DFT results

At the optB88-vdW level, Sn2Pb3Se2Te3 in #160 shows a theoretical band gap of 0.34 eV.

According to r²SCAN, intermetallic BaLa in #187 has a theoretical band gap of 0.00 eV.

According to GFN1-xTB (tight binding), ZrS3 (zirconium trisulfide) in #11 (-2% axial strain in the [100] direction) (remark: doubtful: it relaxed to a cell whose proportions differ from the given one's by over 8%) has a theoretical band gap of 0.92 eV. As measured, unstrained ZrS3 (ZrSe3 type, P21/m) has an optical gap of 2.08 eV (single crystal, indirect exciton gap, E perpendicular to b, optical absorption).

At the DD-r²SCANH level, WSSe in #164 shows a theoretical band gap of 1.33 eV. In experiments on WSSe (P3m1), the optical gap is 1.9 eV (film, 1 layer, 0 K, photoluminescence).

According to r²SCANh, Mg2Zn2SnGeO8 in #12 has a theoretical band gap of 3.77 eV.

At the M11 level, Sc2GaN3 (scandium gallium nitride) in #139 (at a pressure of 3 GPa) shows a theoretical band gap of 6.91 eV.

At the OFR2 level, intermetallic MgCuPtZn3 in #38 shows a theoretical band gap of 0.00 eV.

At the HISS level, Cu in Fm-3m (+2% uniaxial strain along [001]) shows a theoretical band gap of 0.00 eV. As measured, unstrained Cu (Fm-3m) has a band gap of 0 eV (a metal, no gap).

According to HSE, CsNbO3 (cesium niobate) in #99 has a theoretical band gap of 3.03 eV.

According to BLYP, Ge5SiC2 in #160 has a theoretical band gap of 0.00 eV.

According to optB86b-vdW, CsNa2CuS2 (cesium sodium copper sulfide) in #139 has a theoretical band gap of 2.06 eV.

At the HSE level, ScGe in Cmcm (+1.6% biaxial strain in the (001) plane) shows a theoretical band gap of 0.00 eV.